Relaxed structures from a DFT study of α-Ga2O3 (R-3c) with Sn on 6.25% of the Ga sites (2.6×10²¹ cm⁻³); periodic array of neutral dopants, at the undoped r2SCAN lattice

They can include metastable forms, forms that only their symmetry keeps from distorting, and reference structures, such as a clean host or a free molecule. Many lattices were held, and may come from another functional.

A doped cell (Ga15SnO24), relaxed in r2SCAN on the undoped crystal's lattice:
{"group": "R3", "cell": {"a": 9.971, "c": 13.444}, "sites": [["Ga", "3a", 0, 0, 0.1442], ["Ga", "3a", 0, 0, 0.3534], ["Ga", "3a", 0, 0, 0.6388], ["Ga", "9b", 0.0008, 0.4995, 0.3563], ["Ga", "9b", 0.0022, 0.5013, 0.8562], ["Ga", "9b", 0.0081, 0.5038, 0.1441], ["Ga", "9b", 0.1675, 0.8293, 0.9801], ["O", "9b", 0.0006, 0.1508, 0.2501], ["O", "9b", 0.0137, 0.1804, 0.5828], ["O", "9b", 0.0146, 0.8333, 0.0827], ["O", "9b", 0.0154, 0.3338, 0.0843], ["O", "9b", 0.0161, 0.682, 0.5827], ["O", "9b", 0.1559, 0.4751, 0.5854], ["O", "9b", 0.1567, 0.1523, 0.7481], ["O", "9b", 0.1695, 0.6837, 0.0831], ["Sn", "3a", 0, 0, 0.8575]]}
